Computed values

K3GaCl6 in Cmc21 by r²SCAN+rVV10 => average partial charge on potassium by Bader partitioning 0.86 e, average partial charge on gallium by Bader partitioning 1.66 e, average partial charge on chlorine by Bader partitioning -0.71 e
Ca2CoF6 in P21/c by r²SCAN+U => net spin moment 0.33 Bohr magnetons per atom
KNa2CuH4 in I-4 by HSE => calculated E$_g$ (direct) 3.00 eV, calculated band gap in the presence of spin-orbit coupling 2.56 eV
monoclinic BrC$_2$LaO$_6$ in C2/c, No. 15 by r²SCAN => first-neighbor distance r(C–O) 1.24 Å, first-neighbor distance r(Br–O) 2.08 Å, first-neighbor distance r(La–O) 2.41 Å
triclinic C$_{30}$H$_{20}$Cd$_3$N$_{14}$S$_{12}$ in P$\bar{1}$, No. 2 by r²SCAN+rVV10 => E_above_hull 249 meV/atom, cohesive energy 4.84 eV per atom, D$_{calc}$ 2.02 g/cm3
orthorhombic BN$_2$Zr$_4$ in Cmcm, No. 63 by r²SCAN => first-neighbor distance r(Zr–N) 2.24 Å, first-neighbor distance r(Zr–B) 2.41 Å
trigonal CuGa$_2$MgPd$_2$ in P$\bar{3}$m1, No. 164 by r²SCAN (remark: metallic, and in good metals electrons carry most of the heat) => Pugh's ratio B/G 2.58, longitudinal wave speed c$_L$ 4.02 km/s, transverse sound velocity 2.03 km/s, Debye-averaged speed of sound 2.28 km/s, Debye temperature T$_D$ 278 K, minimum lattice thermal conductivity 0.76 W/(m K)
tetragonal CaGeRu in P4/nmm, No. 129 by r²SCAN => number of 4d electrons per ruthenium atom in filled states 7.7, Ru 4d-band center vs. E$_F$ (occupied states) -2.05 eV, number of 4s electrons per germanium atom in filled states 1.5, Ge 4s-band center vs. E$_F$ (occupied states) -8.91 eV, number of 4p electrons per germanium atom in filled states 3.2, Ge 4p-band center vs. E$_F$ (occupied states) -2.98 eV
CaBe2Ge2-type Co$_2$P$_2$Th by r²SCAN => second-order elastic constant C$_{11}$ 307 GPa, second-order elastic constant C$_{12}$ 98.6 GPa, second-order elastic constant C$_{13}$ 128 GPa, second-order elastic constant C$_{33}$ 305 GPa, second-order elastic constant C$_{44}$ 129 GPa, second-order elastic constant C$_{66}$ 87.6 GPa
orthorhombic O$_8$PaRuV$_2$ in Cmmm, No. 65 by r²SCAN+U => E_above_hull 59 meV/atom, D$_{calc}$ 6.86 g/cm3, formation enthalpy with spin-orbit coupling -2.583 eV per atom
monoclinic Br$_5$CaRbZn in C2/c, No. 15 by r²SCAN+rVV10 shifted to the HSE06 gap => RI at 589 nm (vibration direction 11° from a) 1.76, refractive index n$_b$ at 589 nm 1.77, principal refractive index at 589 nm (axis inclined 12° to c) 1.78
orthorhombic Fe$_3$Ni$_2$Pd$_2$ in Cmmm, No. 65 by r²SCAN => L* 83, redness (a*) 0.00, b* (CIELAB color) 1, C* value in CIELAB color space 1
orthorhombic CsCuF$_5$Pd in Imma, No. 74 by HSE => calculated energy band gap 2.62 eV
ThCr2Si2-type KNi$_2$Se$_2$ in I4/mmm, No. 139 by r²SCAN => atomic volume 20.2 A^3/atom; vs experiment: volume = 20.49 Å³/atom (diffraction)
tetragonal CoNb$_4$Ni in I422, No. 97 by r²SCAN => first-neighbor distance r(Co–Ni) 2.46 Å, first-neighbor distance r(Nb–Co) 2.62 Å
monoclinic Br$_2$OU in Cm, No. 8 by r²SCAN+rVV10 => number of 4p electrons per bromine atom in filled states 5.2, centroid of the occupied Br 4p PDOS (E$_{VBM}$ = 0) -3.02 eV